Computed values

| crystal | symmetry | case | expt. | functional | remark | result |
|---|---|---|---|---|---|---|
| ZrSiC2 | P-6m2 | - | - | rev-vdW-DF2 | - | K_0 143 GPa |
| alpha-MgCl2 | - | +1.2% isotropic strain within the (0001) plane | - | PBE+D3(BJ) | - | strain-induced change in total energy 1.606 meV/atom; mean in-plane normal stress in the tension-positive convention 0.992 GPa |
| stannite-type Cu2ZnSnSe4 | - | +0.8% isotropic strain within the (001) plane | - | DFT (PBEsol) | - | lattice strain Δd/d_0 of the (001) planes -1.044 % |
| Li2CuBi | Fm-3m | at p = 4 GPa | - | PET-MAD-S 1.6 (machine-learned potential) | - | lowest optical phonon frequency at Γ (imaginary shown as negative) 34.19 cm^-1 |
| Ge2InSbTe5 | P-3m1 | - | - | rev-vdW-DF2 | - | average volume per atom 29.9 Å^3/atom |
| Ba3AlAs3 | Cmce | applied [010]–[001] shear of +1.5% | - | HSE06@PBE | - | calculated band gap 1.28 eV |
| HfSi | Cmmm | Cmmm symmetry prior to relaxation | - | DFT-LDA | - | calculated band gap 0.00 eV |
| ε-Ag3Sn | Pmmn | +3% isotropic strain within the (010) plane | - | DFT (PBE) | - | density of electronic states g(E) within roughly 0.2 eV on either side of the Fermi level 0.287 states/eV per atom; mean in-plane normal stress in the tension-positive convention 3.537 GPa |
| GeSi5N8 | I-4 | - | - | r2SCAN meta-GGA | doubtful: it includes the strain energy of another functional's geometry | formation enthalpy -1.00 eV/atom |
| BaHfO2S | P4/mmm | - | - | DFT (PBEsol) | - | electron effective mass m* 0.38 m0 |
| TiSiO4 | F-43m | - | - | DFT-LDA | - | electron effective mass m* 3.25 m0 |
| GeO2 | C2/c | - | GeO2 (P42/mnm): volume 9.22 Å³/atom (diffraction) | DFT (PBE) | - | average volume per atom 16.6 Å^3/atom |